Computed values

According to DFT-r2SCAN, Hg2Cd3Te5 (space group R3m) (remark: without LO-TO splitting) has a maximum zone-center phonon frequency (no LO-TO splitting) of 153 cm^-1.

According to DFT-r2SCAN, KInCl3 (space group R3) (+1% biaxial strain in the (0001) plane) (remark: without LO-TO splitting) has a maximum zone-center phonon frequency (no LO-TO splitting) of 259 cm^-1.

According to SevenNet-0+D3(BJ) (machine-learned potential), IrSnSe (space group P21/c) (remark: without LO-TO splitting) has a maximum zone-center phonon frequency (no LO-TO splitting) of 238 cm^-1.

According to DFT-PBEsol, MgRh2Ca2 (space group Immm) (remark: without LO-TO splitting) has a maximum zone-center phonon frequency (no LO-TO splitting) of 309 cm^-1.

According to GFN1-xTB (tight binding), titanium(IV) sulfide (space group P2_1/c) (remark: without LO-TO splitting) has a maximum zone-center phonon frequency (no LO-TO splitting) of 384 cm^-1.

At the DFT-PBEsol level, PdZr2As3 (space group P-4m2) (remark: without LO-TO splitting) shows a maximum zone-center phonon frequency (no LO-TO splitting) of 237 cm^-1.

According to Stillinger-Weber (force field), Zn3CdSe2Te2 (space group Cm) (remark: without LO-TO splitting) has a maximum zone-center phonon frequency (no LO-TO splitting) of 305 cm^-1.

According to GAM, AgTi2 (space group I4/mmm) (remark: without LO-TO splitting) has a maximum zone-center phonon frequency (no LO-TO splitting) of 306 cm^-1.

According to DFT-PBEsol, Al2CuSbSe2 (space group I-4m2) (remark: without LO-TO splitting) has a maximum zone-center phonon frequency (no LO-TO splitting) of 372 cm^-1.

At the rVV10 level, α-CF4 (space group C2/c) (at 4 GPa) (remark: without LO-TO splitting) shows a maximum zone-center phonon frequency (no LO-TO splitting) of 1228 cm^-1.

According to rVV10, Pt2HfS5Se (space group P3m1) (remark: without LO-TO splitting) has a maximum zone-center phonon frequency (no LO-TO splitting) of 317 cm^-1.

At the r²SCAN+D3(BJ) level, 1T-PtS2 (space group P-3m1) (-3% biaxial strain in the (10-10) plane) (remark: without LO-TO splitting) shows a maximum zone-center phonon frequency (no LO-TO splitting) of 353 cm^-1. Experiment gives PtS2 (P-3m1) a highest zone-centre phonon of 343 cm⁻¹ (film, Raman).